- LaYSi₂ in Amm2, No. 38: r2SCAN (remark: metallic, and in good metals electrons carry most of the heat) electronic thermal conductivity by Wiedemann Franz at 300 K 15 W/(m K), bulk over shear modulus 1.53, longitudinal sound speed 5.49 km/s, transverse sound speed 3.24 km/s, mean sound speed 3.59 km/s, Debye temperature 371 K, minimum lattice thermal conductivity 0.80 W/(m K)
- Sc5MgRu4 in P4/mmm: r2SCAN states at the Fermi level per eV per atom of its element (Sc 3d) 0.46, states at the Fermi level per eV per atom of its element (Ru 4d) 0.34
- ZrGaSn in Cmcm, No. 63: r2SCAN quadrupole coupling size (Ga) 26.8 MHz, highest NQR line (Ga) 14.3 MHz, field gradient Vzz (Sn) -13.4 ×10²¹ V/m², field gradient's asymmetry (Sn) 0.23
- YAgNiF₆ in P-31c, No. 163: r2SCAN+U gap slope with pressure -51.2 meV/GPa, computed gap slope with log volume 1.92 eV, computed least direct gap slope with log volume 1.92 eV, log moment slope with log volume 0.01, hydrostatic bulk modulus 37.4 GPa
- Sr₂La₃Si₇ in P-62m, No. 189: r2SCAN shear modulus 31.3 GPa, Young's modulus 80.7 GPa, Poisson ratio 0.29, density 4.37 g/cm³, hydrostatic bulk modulus 63.5 GPa, universal anisotropy index 0.29
- CdSe in P42/mnm: r2SCAN+rVV10 gap slope with pressure 32.9 meV/GPa, computed gap slope with log volume -1.55 eV, computed least direct gap slope with log volume -1.55 eV, hydrostatic bulk modulus 47.0 GPa; vs experimental value: CdSe (P63mc): pressure slope of the gap 50 meV/GPa (direct); CdSe (wurtzite, P63mc): bulk modulus 53 GPa
- C₃H₅Cl₃MnN₂ in C2/c, No. 15: r2SCAN+rVV10 mean electron effective mass 10.00 m_e
- Mg₃Ni₄As₄ in Immm, No. 71: r2SCAN reflectance (450 nm) 39 %, reflectance (550 nm) 43 %, reflectance (633 nm) 43 %, reflectance (650 nm) 44 %
- Rb3Bi3NpS8 in R-3m: r2SCAN+rVV10 energy above hull 0.0 meV/atom, cohesive energy 3.77 eV/atom, density 5.10 g/cm³, formation energy with spin-orbit coupling -1.049 eV/atom
- C14H22Cl4N2NiO10 in P-1: r2SCAN+rVV10 mean Bader basin volume (N) 11.5 Å³, mean Bader basin volume (H) 4.7 Å³, mean Bader basin volume (Ni) 8.8 Å³, mean Bader basin volume (C) 8.1 Å³, mean Bader basin volume (O) 16.3 Å³, mean Bader basin volume (Cl) 28.7 Å³
- WCrMnAl in F-43m, No. 216: r2SCAN net magnetic moment 0.50 μB/atom
- Sr₆Nb₇O₂₁ in R-3, No. 148: r2SCAN nearest neighbours (Nb–O) 1.99 Å, nearest neighbours (Sr–O) 2.77 Å
- Y₂Sc₂Si₂C in I4/mmm, No. 139: r2SCAN formation energy -0.88 eV/atom
- La3YIr2 in C2/m: r2SCAN states at Fermi level with spin-orbit coupling 0.76 per eV per atom, cohesive energy with spin-orbit coupling 5.40 eV/atom
- Sc₂MgPd in P4/mmm, No. 123: r2SCAN resistivity times mean free path along worst axis 17.0 ×10⁻¹⁶ Ω m²
- MgCrPaO₆ in C2, No. 5: r2SCAN site moments (Cr) 0.89 μB
- Rb₄CoH₆ in Im-3m, No. 229: r2SCAN volume 24.1 Å³/atom
- Ba₈AsN₂ in C2/m, No. 12: r2SCAN+rVV10 mean Bader charge (Ba) 0.71 e, mean Bader charge (As) -1.91 e, mean Bader charge (N) -1.88 e
- RhAs₂ in P2₁/c, No. 14: r2SCAN distance to the next valence band 0.02 eV
- Hf2GeAs in P4/mmm: r2SCAN computed band gap 0.00 eV
- Na₃(SeO₄)F in P-43m, No. 215: r2SCAN field gradient Vzz (Na) -0.20 ×10²¹ V/m², field gradient's asymmetry (Na) 0.00, quadrupole coupling size (Na) 0.502 MHz, highest NQR line (Na) 0.251 MHz, field gradient Vzz (Se) 0.00 ×10²¹ V/m², field gradient Vzz (O) 16.5 ×10²¹ V/m²
- superfluorous phase B (Mg₁₀Si₃O₁₄F₄): r2SCAN with spin–orbit coupling valence spin splitting 0.00 meV, valence spin splitting coefficient α 0.00 eV Å, conduction spin splitting 0.00 meV, conduction spin splitting coefficient α 0.00 eV Å
- Dy5Tl3 in I4/mcm: r2SCAN interband ε2 (0.5 eV) 58, interband ε2 (0.75 eV) 42, interband ε2 (1 eV) 38, interband ε2 (1.25 eV) 32, interband ε2 (1.5 eV) 22, interband ε2 (2 eV) 11
- SrGa₂Br₈ in C2/m, No. 12: HSE06 computed band gap 4.30 eV